Calculated properties

Formula, Symmetry, Case, Theory, Remark, Electron work function [eV], expt.
TiCoSi, Pnma, "(100) surface, 12.2 Å film", RPBE, -, 4.70, -
sodium palladium arsenide Na2PdAs2, "Cmcm, #63", "(100) facet, 9.0 Å film", PBE, -, 3.53, -
rocksalt zirconium mononitride(001), -, 15.9 Å film, PBEsol, doubtful, 2.30, ZrN (Fm-3m): work function = 3.9 eV
Au5Ag, -, "(110) film, about 8 Å thick ({210} on the underlying cubic axes), with Pd for the outermost Au", r2SCAN, -, 4.75, -
intermetallic Li2AgPb(110), "F-43m, #216", 7.0 Å film, PBEsol, -, 3.94, -
ZrSeTe, "P3m1, #156", "two-dimensional crystal, 4 layers", PBE+D3(BJ), doubtful, 4.88, -
Nb5CN4(110), "I4/m, #87", 14.8 Å film, r2SCAN, -, 3.11, -
intermetallic RuCoNi(11-20), "P3m1, #156", 6.4 Å film, r2SCAN, doubtful, 4.46, -
intermetallic Y2In(10-10), "P63/mmc, #194", 9.2 Å film, PBEsol, -, 3.54, -
magnesium nickel oxide MgNiO2, "R-3m, #166", "(11-20) facet, 7.4 Å film", PBE, -, 3.55, -
MgZn3O4, Amm2, "(010) surface, 3.9 Å film", PBEsol, -, 5.63, -
ordered Zr0.5Ti0.5Se2, -, two-dimensional crystal, LDA, -, 5.62, -
intermetallic Mn2CoNi(110), "P4/mmm, #123", 4.0 Å film, PBEsol, -, 4.72, -
FeSi-type chromium monosilicide(001), -, 9.1 Å film, r2SCAN, doubtful, 4.40, CrSi (P213): work function = 3.47 eV (298 K)
MoSiC2(11-20), "P3m1, #156", 4.6 Å film, LDA, -, 4.87, -
intermetallic PtMn(101), "P4/mmm, #123", 8.9 Å film, r2SCAN, not the ground state, 4.63, -
iron tin arsenide FeSnAs, "Pmn21, #31", "(100) facet, 4.5 Å film", PBEsol, doubtful, 4.40, -
body-centered cubic gold(110), -, 11.5 Å film, optB88-vdW, -, 5.20, "Au (fcc, (110) 1x2 reconstructed, Fm-3m): work function = 5.28 eV ((110) face, UPS secondary electron cut-off)"
Co3Ru, P63/mmc, "(0001) surface, 4.0 Å film", PBEsol, -, 5.12, -
CoNiAl2, Pmc21, "(010) surface, 4.9 Å film", revPBE, -, 3.48, -
rubidium molybdenum telluride RbMo3Te3, "P63/m, #176", "(0001) facet, 6.9 Å film", PBEsol, -, 4.08, -
CuAl2SiN4(11-20), "P-6m2, #187", 7.9 Å film, PBEsol, -, 5.12, -
tetra-auricupride (AuCu), -, "(110) facet, 12.0 Å film", PBE, -, 4.73, -
lautite (CuAsS), -, "(001) facet, 5.4 Å film", PBEsol, doubtful, 4.76, -